Simulation summary

When ordered Cd₀.₂₅Zn₀.₇₅Te (No. 115) is calculated with PBEsol, the E_form is -0.39 eV atom⁻¹.
When Al₃Ga₂Sc₃N₈ (No. 35) is calculated with PET-OMAD-S (machine-learned potential), the E_form is -1.30 eV atom⁻¹.
We ran rVV10 on Pd₂S₃ (No. 166) and found that its E_form is -0.27 eV atom⁻¹.
We ran MACE-MPA-0 (machine-learned potential) on Pr₂O₂Te (No. 164) and found that its E_form is -2.90 eV atom⁻¹.
We ran optB88-vdW on TiSnSe2Te2 (P2/m) (remark: doubtful: it includes the strain energy of another functional's geometry) and found that its E_form is -0.55 eV atom⁻¹.
We ran optB86b-vdW on Sc5Ag4Cd (P4/mmm) and found that its E_form is -0.30 eV atom⁻¹.
We ran PBEsol on Ru₂Si₃ (No. 164) and found that its E_form is -0.44 eV atom⁻¹.
When Pt8AgAu (P2/m) is calculated with HSE06 (remark: doubtful: it includes the strain energy of another functional's geometry), the E_form is 0.00 eV atom⁻¹.
When NiTeO (No. 129) is calculated with LDA (remark: doubtful: it includes the strain energy of another functional's geometry), the E_form is -0.46 eV atom⁻¹.
We ran RPA@r²SCAN on InNa₂H₅ (No. 123) (remark: doubtful: it includes the strain energy of another functional's geometry) and found that its E_form is 0.08 eV atom⁻¹.
We ran revTPSS on VLiPO₅ (No. 12) (remark: doubtful: it includes the strain energy of another functional's geometry) and found that its E_form is -2.25 eV atom⁻¹.
We ran optB88-vdW on Zr₄Se₂TeS₅ (No. 8) and found that its E_form is -1.63 eV atom⁻¹.
We ran r2SCAN on Zn₂Hg₃S₂Te₃ (No. 44) and found that its E_form is -0.38 eV atom⁻¹.
We ran PBEsol on PdMo₅ (No. 65) and found that its E_form is 0.12 eV atom⁻¹.
We ran WC on Hf₃MgN₄ (No. 139) (remark: doubtful: it includes the strain energy of another functional's geometry) and found that its E_form is -1.80 eV atom⁻¹.
We ran r2SCAN on Zn₃Cd₂Te₂O₃ (No. 1) and found that its E_form is -0.94 eV atom⁻¹.
We ran r2SCAN on InPd₃NiSb (No. 156) and found that its E_form is -0.32 eV atom⁻¹.
When Ni3Nb (Pmmn) is measured, the formation enthalpy is -130 kJ/mol (give or take 0.049, by calorimetry). When Ni₃Nb (No. 194) is calculated with RPA@r²SCAN, the E_form is -0.26 eV atom⁻¹.
We ran r2SCAN on AlIrTiCa (No. 93) and found that its E_form is -0.39 eV atom⁻¹.
When NbHfSrKO₆ (No. 216) is calculated with r2SCAN, the E_form is -3.29 eV atom⁻¹.
When SrMnZnAs (P4/nmm) is calculated with MACE-MPA-0 (machine-learned potential), the E_form is -0.45 eV atom⁻¹.
When AgCuNi₁₂Ir₂ (No. 65) is calculated with SevenNet-0 (machine-learned potential), the E_form is 0.11 eV atom⁻¹.
When MgBa₂S₂Br₂ (No. 139) is calculated with SevenNet-0 (machine-learned potential), the E_form is -2.00 eV atom⁻¹.
When Mg₂GeO₄ (No. 139) is calculated with r2SCAN, the E_form is -2.18 eV atom⁻¹.
We ran rev-vdW-DF2 on V₂HfN₃ (No. 11) (remark: doubtful: it includes the strain energy of another functional's geometry) and found that its E_form is -1.43 eV atom⁻¹.
We ran PBEsol on LiNbO3-type SnZnO₃ (No. 161) and found that its E_form is -1.63 eV atom⁻¹.
We ran PBEsol on Ga₄CuRu₃ (No. 166) and found that its E_form is -0.30 eV atom⁻¹.
When GaMnZrC (No. 187) is calculated with PET-OMat-S (machine-learned potential), the E_form is -0.39 eV atom⁻¹.
We ran rMS-RPBEl on LaNiSb2 (P4/nmm) and found that its E_form is -0.81 eV atom⁻¹.
When D03 Fe₃Ge is calculated with PBEsol, the E_form is -0.17 eV atom⁻¹.
When BiBaSe₂F (No. 129) is calculated with AM05 (remark: doubtful: it includes the strain energy of another functional's geometry), the E_form is -1.83 eV atom⁻¹.
When LaMoN3 (Ama2) is calculated with PET-OMAD-S (machine-learned potential), the E_form is -0.81 eV atom⁻¹.